formula, symmetry, system, method, remark, result, lab value
Ag3ClBr2, "P-3m1, no. 164", -, DFT-PBE, doubtful, mean electronic relative permittivity 5.637, -
ordered Ge0.25Si0.75C, "P3m1, no. 156", +1.5% (0001) biaxial strain, DFT-PBE, -, mean electronic relative permittivity 7.354, -
AlSb, F-43m, "+3% uniaxial strain along [001], other dimensions held", DFT-PBE, doubtful, mean electronic relative permittivity 12.10, unstrained AlSb (F-43m): electronic permittivity = 10.24
ordered In0.5AlGa0.5O3, "R3, no. 146", +2% (0001) biaxial strain, BLYP+D3(BJ), -, mean electronic relative permittivity 4.084; long-wavelength refractive index (mean over directions) 2.021; birefringence (extraordinary less ordinary index) -0.067, -
wurtzite GaN, P63mc, -, DFT-PBE, -, mean electronic relative permittivity 5.767; long-wavelength refractive index (mean over directions) 2.401, "electronic permittivity = 5.4 (wurtzite), refractive index = 2.35 (wurtzite, at 1000 nm)"
wurtzite aluminium nitride, -, under uniaxial strain of +0.5% in the [0001] direction, DFT-PBE, -, mean electronic relative permittivity 4.482, unstrained AlN (P63mc): electronic permittivity = 4.6
BAlP2, "P3m1, no. 156", -, DFT-PBE, doubtful, mean electronic relative permittivity 9.801, -
sinoite (disilicon dinitride oxide), -, under uniaxial strain of +2% in the [001] direction, PBE+D3(BJ), -, mean electronic relative permittivity 3.353; long-wavelength refractive index (mean over directions) 1.831, "unstrained Si2N2O (sinoite, Cmc21): refractive index = 1.855 (at 589 nm, middle principal value)"
ordered AuI0.5Br0.5, "I41md, no. 109", -, r2SCAN+D3(BJ)-ATM, -, mean electronic relative permittivity 5.083; long-wavelength refractive index (mean over directions) 2.255, -
InAlS3, "P63/mmc, no. 194", under uniaxial strain of +0.5% in the [11-20] direction, DFT-PBEsol, doubtful, mean electronic relative permittivity 7.659; long-wavelength refractive index (mean over directions) 2.768, -
diamond (carbon), -, -, DFT-PBEsol, -, mean electronic relative permittivity 5.795; long-wavelength refractive index (mean over directions) 2.407; birefringence (extraordinary less ordinary index) 0.000, "electronic permittivity = 5.7 (diamond, from n squared), refractive index = 2.38 (diamond, 295 K, at 3 GHz); C (graphite, P63/mmc): size of the birefringence = 0.5 (single crystal)"
β-magnesium dihydride, "Pa-3, no. 205", -, DFT (LDA), -, mean electronic relative permittivity 4.885; long-wavelength refractive index (mean over directions) 2.210; birefringence (extraordinary less ordinary index) 0.000, "MgH2 (P42/mnm): refractive index = 1.96 (at 589 nm, greatest principal value)"